DFT results

Compound & Space group & Case & Method & Result & experimental value \\
\hline
Na2O & Fm-3m & at 10 GPa & DFT (PBEsol) & mean atomic volume 12.2 Å3/atom & Na2O (Fm-3m) at ambient pressure: volume = 14.25 Å³/atom (diffraction) \\
ScGaN2 & P-4m2 & on the lattice of ScAlN2 & WC & theoretical min. direct gap 2.954 eV & - \\